DFT results

[HSE06] Bi3InSe6 in R3m: computed band gap = 0.98 eV; vs experimental value: Bi1.5In0.5Se3 (alloy, R-3m): band gap 0.6 eV (film, optical)
[r²SCAN+rVV10] monoclinic Al2La2Ge3 in #12: modulus of rigidity (G) = 40 GPa, modulus of elasticity in tension = 101 GPa
[HSE06] cubic ordered Hg0.25Cd0.75Se in #215: net magnetic moment μ = 0.00 Bohr magnetons per atom
[the study of a defect in HSE06 (with r²SCAN's lattice and size correction)] orthorhombic Al2InN3 in #36, point defect Mn_In: donor level below the CBM (HSE06) = 2.70 eV, defect acceptor ionization energy EA − EV calculated with HSE06 = 1.71 eV, distance of the deepest charge transition level from the closer band edge, calculated with HSE06 = 1.71 eV
[r2SCAN] Ti4AlC3 in P63/mmc, interstitial Co: binding energy for single-Co insertion = -0.97 eV, ΔV on adding one Co atom = 6.4 Å³, Δμ_tot of the cell upon incorporation of a single Co atom = 1.33 Bohr magnetons
[r²SCAN+D4] 1T-RhTe2 in P-3m1: modulus of rigidity (G) = 21 GPa, modulus of elasticity in tension = 57 GPa
[r2SCAN] cubic ordered Hf0.5Zr0.5Zn (311) in #225: surface energy γ = 2.04 J/m²
[HSE06] LaNdTe3 in Pnma (remark: 4f levels left out): computed band gap = 0.61 eV